1. HfPtSi [#62]: PET-OMAD-S (machine-learned potential) mean atomic volume 16 Å3/atom [lab value: volume 15.91 Å³/atom (diffraction)]
2. CdSe [#225], -1% (001) biaxial strain: PET-MAD-S 1.6 (machine-learned potential) mean atomic volume 23 Å3/atom [lab value: unstrained CdSe (P63mc): volume 28.05 Å³/atom (diffraction)]
3. CoAl [#166]: DFT-PBEsol mean atomic volume 11 Å3/atom
4. W3VCN [Imm2], +3% biaxial strain in the (010) plane: HSE12s mean atomic volume 12 Å3/atom